[PBE0@PBE] h-boron nitride, (0001) biaxial strain, ε = -2.4%: calculated Eg^dir = 5.766 eV; vs experiment: BN (hexagonal layered, P63/mmc): smallest direct gap 6.36 eV (film, 300 K, photocurrent excitation spectroscopy)
[PBE] Ga2 In1 O6 Y1 (#164), same cell size and shape as ScInGa2O6: calculated Eg = 2.38 eV
[optB86b-vdW] zirconium tetrabromide (ZrBr4) (#13), (001) biaxial strain, ε = +1.5%: calculated Eg = 2.77 eV
[SCAN] yttrium orthoaluminate (YAlO3) (#155): C33 = 235.4 GPa, C44 = 80.76 GPa, polycrystalline Poisson's ratio ν (Hill average) = 0.307, longitudinal wave velocity of the polycrystalline aggregate = 7.924 km s⁻¹, isotropic aggregate VS = 4.181 km s⁻¹, Debye temperature ΘD from the average sound velocity = 620.0 K; vs experiment: YAlO3 (Pnma): longitudinal speed of sound 8.13 km/s (at room temperature, from the elastic moduli and density); YAlO3 (perovskite structure, Pnma): transverse speed of sound 4.57 km/s (polycrystal)
[AM05] Ag1 Cu3 O2 (#166): lowest zone-centre optic mode frequency (negative when imaginary) = 84.18 cm⁻¹
[PBEsol] Ag2 Au1 Co1 (#25), without spin polarization: calculated Eg = 0.00 eV
[PBEsol] strontium disilicide (SrSi2) (#191): E_form = -0.38 eV per atom; vs experiment: SrSi2 (I41/amd): formation enthalpy -120.9 kJ/mol (298 K, Knudsen effusion mass spectrometry and weight loss)
[PBE] artroeite (H2PbAlO2F3), (001) biaxial strain, ε = -1.2%: calculated Eg^dir = 4.690 eV
[SCAN] Mo1 S1 Se1 Te2 V1 (#156): magnetic moment = 0.15 μ_B/atom
[PET-MAD-S 1.6 (machine-learned potential)] MoB (I41/amd): atomic volume = 10.3 Å3/atom; vs experiment: volume 10.23 Å³/atom (diffraction)
[PBE] chalcopyrite AgGaSe2 (I-42d): atomic volume = 25.8 Å3/atom; vs experiment: volume 24.42 Å³/atom (diffraction)
[PBEsol] YSc2GaN4 (P4mm) (remark: doubtful: it includes the strain energy of another functional's geometry): E_form = -1.44 eV per atom
[PBE+D3(BJ)] Al1 C1 Ga1 O1 (#156), +1.2% [0001] uniaxial strain: calculated Eg = 0.00 eV
[HSE06+D3(BJ)-ATM] Ba3 O9 Ti2 Zr1 (#38): calculated Eg = 3.62 eV
[LDA] BaSrZrSnO6 (F-43m), +1% biaxial strain in the (001) plane: strain energy Es = 2.894 meV per atom, average in-plane stress (tensile positive) = 3.533 GPa
[HSE06] ordered CdS0.5Se0.25Te0.25 (#156), P3m1-ordered, unlike-pair fraction 40%: calculated Eg = 0.82 eV